With r²SCAN, we obtain for Mg11Tm3(001) (No. 71) a vacuum work function of 3.30 eV. Experimentally, TiPbO3 (P4mm) has a thermal conductivity of 2 W/(m K) (single crystal). With r²SCAN, we obtain for TiPbO3 (No. 36) (temperature: 300) a largest eigenvalue of κ_lat (r2SCAN, phonon BTE, T = 300 K) of 6.01 W m⁻¹ K⁻¹, a direction-averaged phonon thermal conductivity of the isotopically pure crystal at 300 K from the Boltzmann transport equation with r2SCAN of 3.17 W m⁻¹ K⁻¹, a four-phonon contribution to the total scattering rate of heat-carrying phonons at 300 K (BTE, r2SCAN) of 17.7 %, a phonon mean free path at 50% cumulative lattice thermal conductivity at 300 K (BTE, r2SCAN) of 7.6 nm, an a-axis lattice thermal conductivity at 300 K (r2SCAN, phonon BTE) of 1.75 W m⁻¹ K⁻¹ and a phonon thermal conductivity along b at 300 K from r²SCAN Boltzmann transport calculations of 1.72 W m⁻¹ K⁻¹. With Meep, on r2SCAN+rVV10 with the gap of HSE06, we obtain for HgIn2S3I2 (C2) a wire-grid polarization extinction ratio (PER) at 193 nm of 36.5 dB and a transmittance of the wire-grid polarizer at 193 nm of 26 %. Calculations on BeMgGe2As4 (No. 82) with r²SCAN yield a shear modulus of 39 GPa and a Young's modulus of 99 GPa. Experiment gives TaTiYO6 (alloy, Pbcn) a static permittivity of 22.1 (98% dense, microwave post resonator). Calculations on TaTiYO6 (No. 8) with r2SCANh yield a static dielectric constant ε_0 of 20.6. Calculations on half-Heusler TiCoSb (F-43m) with phonons at Γ and the response to a field (r2SCAN) yield a static dielectric constant used in AMSET of 29.4 and an effective polar-optical-phonon (POP) energy of 41 meV. Calculations on In4Hg2O2S5Cl2 (No. 6) with a learned potential, on a structure that the potential relaxed and DFT didn't yield a mean atomic volume of the structure optimised with a machine-learned potential and not with DFT of 22.71 Å^3/atom, a MLIP formation energy (MLIP-relaxed structure, no DFT relaxation) of -0.973 eV atom⁻¹ and a MLP-predicted formation energy with respect to competing phases for a structure relaxed by the MLP only, without DFT of 35 meV/atom. Calculations on Be4Ba3Si4B4O21 (No. 4) with r²SCAN yield an E_form of -3.03 eV atom⁻¹. With Meep, on r2SCAN with the gap of HSE06, we obtain for ilmenite-type SnTiO3 (No. 148) (gap: HSE06, wavelength: 193, period: 100, width: 30, height: 150) a polarization extinction ratio (PER) of the wire grid at 193 nm of 27.2 dB and an optical transmission through the wire-grid polarizer (WGP) at 193 nm of 28 %. Calculations on Nb2TiB (No. 63) with r²SCAN yield a density of 7.04 g/cm^3, a cohesive energy of 6.32 eV atom⁻¹ and a DOS(E_F) of 0.974 per eV per atom. With r²SCAN, we obtain for GeSi4C5 (I-4) an E_form of -0.17 eV atom⁻¹. With r2SCAN+DMFT at 600 K with a fixed double counting, we obtain for Fe2TaSi (Fm-3m) (double counting: fixed, bands: r2scan, kelvin: 600) a change in resistivity ρ on lowering the assumed scattering rate from Γ to Γ/10 of 38 % and a paramagnetic DMFT electronic thermal conductivity at 600 K of 4.8 W m⁻¹ K⁻¹. With r2SCAN+rVV10, we obtain for SF7B(110) (No. 82) a surface energy per unit area of 0.05 J m⁻². Calculations on Li2SiO3 (No. 12) with r²SCAN yield a compression modulus of 151 GPa. Calculations on MgMnTeO6 (P42nm) (temperature: 300) with r²SCAN yield a four-phonon contribution to the total scattering rate of heat-carrying phonons at 300 K (BTE, r2SCAN) of 2.9 % and a phonon mean free path at 50% cumulative lattice thermal conductivity at 300 K (BTE, r2SCAN) of 101.0 nm. With r²SCAN, we obtain for Ti18Sc17N36 (No. 12) a compression modulus of 248 GPa. Calculations on scheelite-type W2SmNaO8 (No. 82) with r²SCAN yield a shear modulus of 36 GPa and a Young's modulus of 94 GPa. With r²SCAN, we obtain for ScMn3O6 (No. 206) a shear modulus of 79 GPa and a Young's modulus of 206 GPa. With r²SCAN, we obtain for CoFeGe4 (No. 65) a total magnetic moment per atom of 0.17 μ_B/atom. Calculations on AlHg2AgTe4 (No. 7) with r2SCAN+rVV10 yield a density of 6.71 g/cm^3, a decomposition energy (negative if stable) of 6 meV/atom and a cohesive energy of 2.58 eV atom⁻¹. As measured, RbCl (Fm-3m) has a band gap of 8.3 eV. With HSE, we obtain for RbCl (No. 194) a calculated minimum direct band gap of 5.87 eV. Calculations on BaWO3F2 (Pbcm) with r²SCAN yield a compression modulus of 34 GPa. With r2SCAN+rVV10, we obtain for the (211) surface of Sr4Bi3Te (Im-3m) a surface energy per unit area of 0.37 J m⁻². With r2SCAN+U, we obtain for the (010) surface of CuAuO2 (P21/c) a surface energy per unit area of 1.10 J m⁻².